compound  space group  case  functional  remark  V/N [Å^3/atom]  experiment
TaRu5Al4  P4/mmm  -  r²SCAN  -  13.9  -
magnesium selenide  P4_2/mnm  -  mBEEF  -  27.3  -
FeCo2Pd  P4mm  -  AM05  -  11.7  -
ordered Zr0.5Ti0.5N  R-3m  -  OFR2  -  10.7  -
TaAsS  P2_1/c  -  r²SCAN  -  18.8  -
gallium(III) oxide  Ia-3  -  GFN1-xTB (tight binding)  -  10.8  Ga2O3 (C2/m): volume 10.44 Å³/atom (273 K, diffraction)
BaSr3Co2Pd2N2  Fmmm  +0.5% biaxial strain in the (010) plane  PET-MAD-S 1.6 (machine-learned potential)  -  20.9  -
ZrSnO4  I-4m2  -  PBEsol  -  14.1  -
NaAgCdPbO4  I-4  -  HSE06  -  16.9  -
Cd4SnS4Te  R3m  -  PET-OMat-S (machine-learned potential)  -  23.1  -
AlGa2N3  Imm2  -  r²SCAN  -  11.1  -
Rb2AuCl  Fm-3m  -  r²SCAN  -  33.0  -
Zr3V2Zn  P4/mmm  -  r2SCAN+D3(BJ)-ATM  not the ground state; doubtful  18.0  -
Nb6CN5  P-31m  -  PET-MAD-S 1.6 (machine-learned potential)  -  10.8  -
AlZrZn2  Amm2  -  r²SCAN  -  16.9  -
Pd3Zn  R-3m  -  r2SCAN+SOC  -  14.5  -
K2PdF3Br  Amm2  -  OFR2  -  19.5  -
In2Al2P3Sb  R3m  -  LDA  -  24.5  -
C11b Cr2Al  I4/mmm  +2% uniaxial strain parallel to [100]  r²SCAN  -  12.5  -
4H-silicon carbide  P6_3mc  (0001) plane strained biaxially by -3.6%  GFN1-xTB (tight binding)  -  10.7  unstrained SiC (51-layer polytype, R3m): volume 10.34 Å³/atom (diffraction)
ordered Cs1.5K0.5S  P-4m2  -  SCAN+rVV10  -  41.7  -
B2 NiMn  Pm-3m  -  mBEEF  -  12.4  volume 13.23 Å³/atom (diffraction)
CuSnTe2  R-3m  -  MACE-MPA-0 (machine-learned potential)  -  25.9  -
MgCdSSe  P3m1  at 1.5 GPa  PBEsol  -  24.7  -
calcium molybdate  P2/c  -  r²SCAN  -  12.8  CaMoO4 (I41/a): volume 12.98 Å³/atom (diffraction)
KNaAl2Po3Te  C2  -  PET-MAD-S 1.6 (machine-learned potential)  -  33.0  -
YHg2  P6/mmm  -  PET-OMat-S (machine-learned potential)  -  24.6  volume 23.23 Å³/atom (diffraction)
HgBeS2  Cm  -  r2SCAN+rVV10  -  19.1  -
Ca2Pd3  Immm  -  r²SCAN  -  21.0  -
AuGaTe2  I-42d  +2.4% uniaxial strain parallel to [110]  MACE-MPA-0 (machine-learned potential)  -  31.4  -
NaAgGa2S2Te2  C2  -  r²SCAN  -  26.3  -
V2SiSb3  P-4m2  -  MS2  -  18.1  -